Simulation summary

[GW (G0W0@LDA)] wurtzite indium phosphide, [112̄0]–[11̄00] shear strain: +4.5%: calculated band gap = 0.89 eV [experimental value: InP (P63mc): band gap = 1.42 eV (nanostructure, 300 K, photoluminescence)]